Computed values

* Al4P3As (No. 8): DFT (r2SCAN) (remark: doubtful) average electron effective mass 0.32 m₀
* MgZnO2 (Cm): r²SCAN+rVV10 calculated lowest direct bandgap 2.241 eV; vs measured: MgZnO2 (alloy, P63mc): band gap 4.5 eV (film)
* 15R-carborundum, -1.2% equibiaxial strain in (0001): DFT (PBEsol) reciprocal of the direction-averaged inverse hole effective mass 0.723 m₀, ΔE vs. the undeformed cell 5.763 meV atom⁻¹, average in-plane normal stress (+ tensile, − compressive) -7.525 GPa; vs measured: unstrained SiC (phase not stated): hole mass 1 m_e
* vacancy-ordered double perovskite Cs2SnCl6 (Fm-3m), +0.75% biaxial strain in the (001) plane: DFT (r2SCAN) volume 32 Å³ per atom; vs measured: unstrained Cs2SnCl6 (Fm-3m): volume 30.97 Å³/atom (diffraction)
* MgPd3 (No. 221), lattice parameters set to MgPb3 values: DFT (PBEsol) ⟨d_NN⟩ 3.399 Å, mean bond length between the Pd site and its 12 nearest neighbours 3.399 Å
* MgCdBr4, two-dimensional structure: HSE03 conduction band minimum below the vacuum level 3.3 eV
* TaV3O8 (No. 65): PET-OMat-S (machine-learned potential) softest optical mode frequency at q = 0 (negative if unstable) 66.87 1/cm
* Hg2ZnS2Se (P3m1), -1% uniaxial strain along [1-100]: PET-OMat-S (machine-learned potential) ΔE vs. the undeformed cell 0.391 meV atom⁻¹, σ (uniaxial, tension positive) -0.481 GPa
* NiZnInP (No. 156): SevenNet-0 (machine-learned potential) (remark: without LO-TO splitting) highest phonon wavenumber at q = 0 (without LO–TO splitting) 356 1/cm
* TaNb2C3 (No. 71), -3.6% equibiaxial strain in (100): DFT (PBE) density of states within about 0.2 eV of the Fermi energy 0.334 states/eV per atom, ΔE vs. the undeformed cell 62.95 meV atom⁻¹, average in-plane normal stress (+ tensile, − compressive) -26.35 GPa
* LiPdAl2 (Fm-3m): WC formation energy from the elements -0.6 eV/atom
* octalithium stannate (No. 148), +1% equibiaxial strain in (10-10): DFT (PBEsol) c lattice constant 15.43 Å, calculated density 3.371 g/cm3, ⟨d_NN⟩ 1.930 Å, distance from oxygen to the closest atom in its first coordination shell 1.878 Å, maximum first-shell bond length around oxygen 2.133 Å, out-of-plane strain ε_⊥ for the (10-10) orientation -0.615 %; vs measured: unstrained Li8SnO6 (R-3): a = 5.461, c = 15.278 Å (neutron diffraction)
* Pd3PtGe2Si2 (No. 6), +1% uniaxial strain parallel to [100]: DFT (PBE) calculated energy band gap 0.0 eV
* Zn3CdSn2O8 (No. 6), -3.6% strain along [001], no Poisson relaxation: AM05 reciprocal of the direction-averaged inverse hole effective mass 1.484 m₀
* TiPtSe2Te2 (No. 6): optB88-vdW volume 25 Å³ per atom
* Cd2SSe (No. 156): DFT (PBE) reciprocal of the direction-averaged inverse hole effective mass 0.279 m₀
* HfNb2TiO8 (Cmm2), +3% biaxial strain in the (010) plane: LAK maximum local spin moment 0.711 μB
* nickel monoaluminide (No. 166): revPBE calculated energy band gap 0.0 eV; vs measured: NiAl (CsCl structure, Pm-3m): band gap 0 eV (metallic, no gap)
* B2 AuZn, -2% equibiaxial strain in (001): DFT (PBEsol) volume 15 Å³ per atom; vs measured: unstrained AuZn (Pm-3m): volume 16.23 Å³/atom (diffraction)
* TaWTi (P3m1): DFT (r2SCAN) density of states within about 0.2 eV of the Fermi energy 1.136 states/eV per atom, average electron speed at the Fermi level 3.134 10⁵ m/s
* Ag2Cd (I4/mmm): PET-OMAD-S (machine-learned potential) softest optical mode frequency at q = 0 (negative if unstable) 125.2 1/cm
* SiGe (No. 194): DFT (PBE) formation energy from the elements 0.3 eV/atom
* ThHf2O6 (No. 162): DFT (r2SCAN) static relative permittivity 23
* β-NiZn (Pm-3m), on the lattice of NiMn: DFT (r2SCAN) density of states within about 0.2 eV of the Fermi energy 0.422 states/eV per atom, average electron speed at the Fermi level 5.683 10⁵ m/s, spin polarization near E_F 8.96 %, maximum local spin moment 0.228 μB
* Cu2MnTiS4 (No. 121): DFT (PBEsol) (remark: not the ground state; doubtful) average electron effective mass 0.77 m₀
* Ti3Ni3Ga2B (No. 38), under biaxial strain of +2% in the (001) plane, other dimensions fixed: DFT (PBEsol) ⟨d_NN⟩ 2.341 Å, distance from gallium to the closest atom in its first coordination shell 2.465 Å, maximum first-shell bond length around gallium 3.043 Å
* Ba3B2As4 (No. 19), under biaxial strain of +2% in the (010) plane, other dimensions fixed: HSE06@PBE calculated lowest direct bandgap 2.109 eV
* Nb5N6 (No. 193), +1.5% equibiaxial strain in (11-20): PET-OMat-S (machine-learned potential) volume 12 Å³ per atom; vs measured: unstrained Nb5N6 (P63/mcm): volume 11.02 Å³/atom (diffraction)
* Ga4AlP5 (I-4m2): HSEsol calculated lowest direct bandgap 2.213 eV
* ScGaO3 (No. 155): DFT (LDA) volume 10 Å³ per atom
* BiCrS2Br2 (No. 25), +2.4% uniaxial strain parallel to [010]: vdW-DF2 density of states within about 0.2 eV of the Fermi energy 0.248 states/eV per atom, spin polarization near E_F 98.76 %, maximum local spin moment 3.209 μB
* tetragonal perovskite barium metatitanate: DFT (PBE) calculated density 5.763 g/cm3, ⟨d_NN⟩ 2.090 Å, cell length a 3.991 Å, c lattice constant 4.218 Å, shortest interatomic distance involving Ti 1.812 Å; vs measured: density 6.02 g/cm³ (300 K), a = 4.01 Å